Simulation summary

Calculations on Cu3Au-type PdAu3 (+1.5% uniaxial strain along [001]) with EAM (force field) yield a lowest optical phonon at the zone centre (negative if imaginary) of 81.52 cm⁻¹. With EAM (force field), we obtain for cubic intermetallic MgPb3 (space group Pm-3m) a shear modulus (Hill average) of 12.72 GPa, a Young's modulus (Hill average) of 34.99 GPa, an elastic constant C11 of 55.27 GPa, an elastic constant C12 of 42.38 GPa and an elastic constant C44 of 20.00 GPa. Calculations on WTeMo2O12 (space group Cm) (-0.5% biaxial strain in the (001) plane) with PET-MAD-S 1.6 (machine-learned potential) yield an energy relative to the unstrained cell of 0.827 meV/atom and a mean in-plane stress, positive in tension of -1.932 GPa. Calculations on LaYAl2O6 (space group R32) with PBEsol (remark: doubtful) yield a hole mass (harmonic mean over directions) of 0.954 m_e. With LDA, we obtain for trigonal MoSeTe (space group P3m1) (P3m1 order with 14% unlike pairs) an energy relative to the P-6m2 order of -3.074 meV/atom. Calculations on HfTa3Si8 (space group Amm2) with PET-OMAD-S (machine-learned potential) yield an energy of formation of -0.46 eV/atom. Calculations on IrNi3Si2 (space group P-3m1) (on the lattice of CoNi3Si2) with PBEsol yield a calculated band gap of 0.00 eV. With SevenNet-l3i5 (machine-learned potential), we obtain for FeCo2 (space group R3m) (-3% biaxial strain in the (10-10) plane) (remark: doubtful) a volume of 11.0 Å³/atom. With PET-MAD-S 1.6 (machine-learned potential), we obtain for MoPdGe (space group P4/nmm) a bulk modulus of 167 GPa. Calculations on BaCaF4 (space group P4/mmm) (+3% biaxial strain in the (001) plane) with WC (remark: doubtful) yield a hole mass (harmonic mean over directions) of 2.639 m_e. With CHGNet 0.3.0 (machine-learned potential), we obtain for tetragonal BaSrTi2O6 (barium strontium titanium oxide) (space group P4/mmm) (-1.6% uniaxial strain along [110]) a volume of 12.6 Å³/atom. Calculations on HfTi3O8 (space group Cmmm) (+1.5% uniaxial strain along [010]) with GW (G₀W₀@PBE) yield a calculated smallest direct gap of 3.590 eV. Calculations on rock-salt InN (space group Fm-3m) (+1.5% uniaxial strain along [001]) with GFN1-xTB (tight binding) (remark: without LO-TO splitting) yield a top optical phonon of 264 cm-1. Experimentally, InN (F-43m) has a highest zone-centre phonon of 457 cm⁻¹ (film, Raman scattering). Calculations on rhombohedral SbFeO3 (space group R3m) (-1.5% uniaxial strain along [0001]) with r2SCAN yield a mean electron mass of 2.61 m_e. With PET-OMat-S (machine-learned potential), we obtain for trigonal intermetallic Au2CuSn3 (space group P-3m1) (+1% uniaxial strain along [1-100]) a volume of 22.4 Å³/atom. With r2SCAN, we obtain for B2 PdAl (space group Pm-3m) an elastic constant C44 of 92.15 GPa, a melting point of 1799 K, a Poisson's ratio (Hill average) of 0.346, a longitudinal speed of sound in a polycrystal of 5.677 km/s, a transverse speed of sound in a polycrystal of 2.752 km/s and an elastic Debye temperature of 380.1 K. Experimentally, PdAl (Pm-3m) has a melting point of 1918 K. Calculations on Sn3Ge2SiN8 (space group Pm) (+1.5% uniaxial strain along [100]) with RPBE (remark: doubtful) yield a hole mass (harmonic mean over directions) of 3.281 m_e. Calculations on monoclinic Ba2YCu5S6 (barium yttrium copper sulfide) (space group C2/m) with MACE-MPA-0 (machine-learned potential) yield a lowest optical phonon at the zone centre (negative if imaginary) of 51.98 cm⁻¹. Calculations on NaCl-type CaTe with PBEsol yield a volume of 31.3 Å³/atom. Experimentally, it has a volume of 31.93 Å³/atom (diffraction). Calculations on rhombohedral InAlSe3 (indium aluminum selenide) (space group R-3c) with MACE-MPA-0 (machine-learned potential) (remark: without LO-TO splitting) yield a top optical phonon of 259 cm-1. With PBEsol, we obtain for tetragonal HfTeF2 (space group P4/mmm) a lattice constant c of 5.472 Å, a density of 6.199 g/cm³, a mean distance to the nearest neighbour of 2.223 Å, a shortest distance from Hf to its first shell of neighbours of 2.052 Å and a longest distance from Hf to its first shell of neighbours of 2.052 Å. Calculations on trigonal Rb3Sb2Cl9 (space group P321) with r2SCAN yield a hole mass (harmonic mean over directions) of 0.778 m_e. With LDA, we obtain for willemite-II Si3N4 (+2% uniaxial strain along [111], other dimensions held) an energy relative to the unstrained cell of 6.162 meV/atom and a uniaxial stress, positive in tension of 10.67 GPa. With r2SCAN, we obtain for hexagonal Ta2AsP (space group P-6m2) a volume of 16.6 Å³/atom.